Calculated properties

* SiC (space group Pbca): GW (G0W0 from r2SCAN) calculated band gap 3.87 eV [observed: SiC (4H polytype, P63mc): band gap 3.26 eV]
* PtSiS3 (space group C2/m), wavelength: 355, thickness: 2000, diameter: 50, bias: 3, gap: HSE06, bands: semilocal: AMSET (on r2SCAN's bands) mobility of electrons in the photodiode 218.5 cm²/(V s), mobility of holes in the photodiode 34.5 cm²/(V s)